{"compound": "TiCoSi", "space_group": "P-62m, #189", "system": "-3% uniaxial strain along [1-100]", "method": "DFT (PBE)", "average lateral strain [%]": 0.884}
{"compound": "ordered W0.5Mo0.5Te1.25S0.25Se0.5", "space_group": "Cm, #8", "system": "+2.4% biaxial strain in the (100) plane", "method": "r²SCAN+rVV10", "electron effective mass [mₑ]": 0.74}
{"compound": "MgS", "space_group": "P6_3mc, #186", "method": "BLYP+D3", "electron effective mass [mₑ]": 0.26}
{"compound": "beta-brass (CuZn)", "space_group": "Pm-3m, #221", "method": "r2SCAN meta-GGA", "unit-cell edge length a [Å]": 2.923, "ρ [g/cm³]": 8.572, "nearest-neighbor distance averaged over all atoms [Å]": 2.531, "d_min(Cu–first shell) [Å]": 2.531, "longest center-to-vertex distance in the Cu coordination polyhedron [Å]": 2.531, "experimental value": "a = 2.951 Å (CsCl type (B2)), density 8.32 g/cm³ (zhanghengite, calculated from X-ray cell)"}
{"compound": "Ga6P5As", "space_group": "P-4m2, #115", "system": "+0.5% uniaxial strain along [100]", "method": "DFT (PBEsol)", "m_h* (harmonic average over directions) [mₑ]": 0.188, "ΔE vs. the undeformed cell [meV/atom]": 0.177, "uniaxial stress σ (positive in tension) [GPa]": 0.668}
{"compound": "SnPbGe2", "space_group": "Pmn2_1, #31", "system": "-2% biaxial strain in the (001) plane", "method": "PET-OMat-S (machine-learned potential)", "mean atomic volume [Å3/atom]": 31.1}
{"compound": "ordered Mg0.375Zn0.625O", "space_group": "P3m1, #156", "method": "DFT (PBEsol)", "m_h* (harmonic average over directions) [mₑ]": 0.770}
{"compound": "YScInN3", "space_group": "Imm2, #44", "system": "on the lattice of YScGaN3", "method": "WC", "m_h* (harmonic average over directions) [mₑ]": 0.542}
{"compound": "CdSeMoO6", "space_group": "P-42_1m, #113", "method": "rev-vdW-DF2", "ρ [g/cm³]": 5.220, "nearest-neighbor distance averaged over all atoms [Å]": 1.819, "unit-cell edge length a [Å]": 5.219, "lattice constant c [Å]": 8.956, "average Se-site bond length (4 nearest neighbors) [Å]": 1.920}
{"compound": "Pd8In3Sn", "space_group": "P-6m2, #187", "system": "at 8 GPa", "method": "SCAN", "density of states N(E) averaged over approximately E_F ± 0.4 eV [states/eV per atom]": 0.344}
{"compound": "HfS2", "space_group": "Fd-3m, #227", "system": "+2% biaxial strain in the (111) plane, other dimensions held", "method": "PBE0@PBE", "calculated band-gap energy [eV]": 2.29, "experimental value": "unstrained HfS2 (phase not stated): band gap 1.96 eV (single crystal, 298 K, indirect, E perpendicular to c, optical transmission)"}
{"compound": "S", "space_group": "Pbam, #55", "system": "+2% uniaxial strain along [001]", "method": "PBE+D3(BJ)", "remark": "doubtful", "unit-cell edge length a [Å]": 4.351, "b-axis length [Å]": 7.472}
{"compound": "TiMoN2", "space_group": "P-3m1", "system": "on the lattice of ZrMoN2", "method": "r²SCAN+rVV10", "remark": "doubtful", "density of states N(E) averaged over approximately E_F ± 0.2 eV [states/eV per atom]": 0.328}
{"compound": "Na2PO8Cl", "space_group": "P3", "system": "+3% uniaxial strain along [0001], other dimensions held", "method": "DFT (PBEsol)", "calculated band-gap energy [eV]": 0.00}
{"compound": "ScTaO4", "space_group": "Pnc2, #30", "method": "DFT (PBEsol)", "longest center-to-vertex distance in the O coordination polyhedron [Å]": 2.148}
{"compound": "Hf3NbO8", "space_group": "Pmm2, #25", "system": "-1.5% uniaxial strain along [001]", "method": "DFT (PBE)", "longest center-to-vertex distance in the Nb coordination polyhedron [Å]": 2.048, "average lateral strain [%]": 0.153}
{"compound": "BaSrTi2O6", "space_group": "Cm", "system": "+3% biaxial strain in the (001) plane", "method": "r2SCAN meta-GGA", "ΔE vs. the undeformed cell [meV/atom]": 9.631, "mean in-plane normal stress in the tension-positive convention [GPa]": 4.129}
{"compound": "Ge3Si3N8", "space_group": "R3", "system": "+1.5% biaxial strain in the (0001) plane", "method": "DFT (PBE)", "mean atomic volume [Å3/atom]": 10.9}
{"compound": "Se", "space_group": "C2/m", "system": "at 6 GPa", "method": "DFT (PBE)", "remark": "doubtful", "density of states N(E) averaged over approximately E_F ± 0.2 eV [states/eV per atom]": 0.157}
{"compound": "anti-NiAs-type NbN", "method": "PET-MAD-S 1.6 (machine-learned potential)", "arithmetic mean of the Voigt and Reuss shear moduli [GPa]": 217.2, "VRH Young's modulus [GPa]": 516.2, "E − E(I41md) [meV/atom]": 185.3, "experimental value": "NbN (hexagonal epsilon, P63/mmc): shear modulus 201 GPa (ceramic, 300 K, ultrasonic measurements); NbN (hexagonal): Young's modulus 480 GPa"}
{"compound": "10H-ZnS", "space_group": "P63mc", "system": "+4.5% uniaxial strain along [0001]", "method": "DFT-LDA", "ΔE vs. the undeformed cell [meV/atom]": 14.70, "uniaxial stress σ (positive in tension) [GPa]": 5.608}
{"compound": "anatase HfO2", "space_group": "I4_1/amd, #141", "system": "-1% biaxial strain in the (001) plane", "method": "MACE-MPA-0+D3(BJ) (machine-learned potential)", "remark": "without LO-TO splitting", "highest Γ-point phonon frequency [cm⁻¹]": 605, "experimental value": "unstrained HfO2 (monoclinic, P21/c): highest zone-centre phonon 774 cm⁻¹ (highest Raman-active mode, Raman spectroscopy)"}
{"compound": "SrAl6HfO12", "space_group": "C2, #5", "system": "-0.75% biaxial strain in the (001) plane", "method": "DFT (PBE)", "m_h* (harmonic average over directions) [mₑ]": 3.040, "ΔE vs. the undeformed cell [meV/atom]": 0.660, "mean in-plane normal stress in the tension-positive convention [GPa]": -0.793}
{"compound": "Ca2BiTaO6", "space_group": "P4/mmm, #123", "method": "MACE-MPA-0 (machine-learned potential)", "mean atomic volume [Å3/atom]": 15.2}
{"compound": "orthorhombic BaPbO3", "system": "+2.4% biaxial strain in the (001) plane", "method": "DFT (PBE)", "unit-cell edge length a [Å]": 6.280, "b-axis length [Å]": 8.886, "lattice constant c [Å]": 6.115, "ρ [g/cm³]": 7.641, "nearest-neighbor distance averaged over all atoms [Å]": 2.329, "d_min(O–first shell) [Å]": 2.223, "experimental value": "BaPbO3 (orthorhombic distorted perovskite, Imma): a = 6.02, b = 6.063, c = 8.501 Å (ceramic, 300 K, Ibmm setting, X-ray powder diffraction, on the paper's own axes); unstrained BaPbO3 (perovskite type): density 8.352 g/cm³ (X-ray cell volume)"}
{"compound": "NaVO2", "space_group": "C2/m", "system": "on the lattice of NaCrO2", "method": "DFT (PBE)", "nearest-neighbor distance averaged over all atoms [Å]": 2.113, "average V-site bond length (6 nearest neighbors) [Å]": 2.048}
{"compound": "Mg2CdZn3O6", "space_group": "P3m1, #156", "method": "DFT (PBEsol)", "mean atomic volume [Å3/atom]": 12.5}
{"compound": "TiNb3Co4", "space_group": "P4/mmm, #123", "system": "-1% biaxial strain in the (001) plane", "method": "DFT (PBE)", "mean atomic volume [Å3/atom]": 14.1}
{"compound": "ordered CuIn0.5Al0.5O2", "space_group": "P-3m1, #164", "system": "+0.8% biaxial strain in the (0001) plane", "method": "DFT (PBEsol)", "electron effective mass [mₑ]": 0.53}
{"compound": "ceria (CeO2)", "system": "+1.5% biaxial strain in the (111) plane", "method": "LAK", "mean atomic volume [Å3/atom]": 14.0, "experimental value": "unstrained CeO2 (Fm-3m): volume 13.18 Å³/atom (298 K, diffraction)"}
{"compound": "WS2", "space_group": "P6_3/mmc, #194", "system": "+1.6% biaxial strain in the (0001) plane", "method": "PBE+D3(BJ)", "mean atomic volume [Å3/atom]": 17.9, "experimental value": "unstrained WS2 (P63/mmc): volume 17.68 Å³/atom (diffraction)"}
{"compound": "Sc2In3AlN6", "space_group": "P2/m, #10", "method": "DFT (PBE)", "mean atomic volume [Å3/atom]": 11.8}